When Al₄CoRh₂Pt (C2/m, monoclinic) is calculated with PBEsol (remark: doubtful: the cells may differ in a second way, such as a distortion that only some of them made, so their differences needn't come from the stated change), the electronic density of states near the Fermi level (within about 0.4 eV) is 0.345 states/eV per atom.
We ran HSE06 on the (1 1 0) surface plane of GaPdNb (I4mm, tetragonal) (film thickness 12.3 Å) and found that its calculated band gap Eg is 0.00 eV.
We ran r2SCANh on a Fe_{Si} center (site 2 of 2) in SiO₂ (P2₁2₁2₁, orthorhombic) (substituted fraction x = 1/8) and found that its calculated widest band gap in the vicinity of the Fermi level is 2.315 eV, its calculated E_gap (HOMO-LUMO) is 1.825 eV, its net μ_spin per cell is 4 Bohr magnetons and its maximum spin magnetic moment on a single atom is 3.186 Bohr magnetons. When SiO2 (P3221) is measured, the optical gap is 8.5 eV (the onset of absorption, not the exciton's peak, at 80 K, by optical absorption, on a single crystal).
We ran HSE12s on the (0 0 1) surface plane of CsO₄Br (I4₁/amd, tetragonal) (film thickness 11.1 Å) and found that its calculated band gap Eg is 6.36 eV.
We ran r2SCAN on Y3Pd4Ga4 (C2/m) and found that its electronic density of states near the Fermi level (within about 0.4 eV) is 0.517 states/eV per atom.
We ran MACE-MPA-0 (machine-learned potential) on ZrMgLi₂Se₄ (P2/m, monoclinic) and found that its E_form is -1.30 eV per atom.
We ran HSE06 on the (111) surface of PuRh3 (Pm-3m) (9.1 Å film) and found that its workfunction is 3.89 eV.
We ran r2SCAN on Sc substituting for Ca in Ca2RhPt3Si4 (C222) (1 in 6) and found that its unit cell dimension a is 5.775 angstrom, its lattice parameter b is 5.772 angstrom, its c-axis lattice parameter is 10.12 angstrom, its average nearest-neighbor distance at the 16-coordinate dopant site is 3.168 angstrom and its relative variation of the volume per atom is -1.061 %.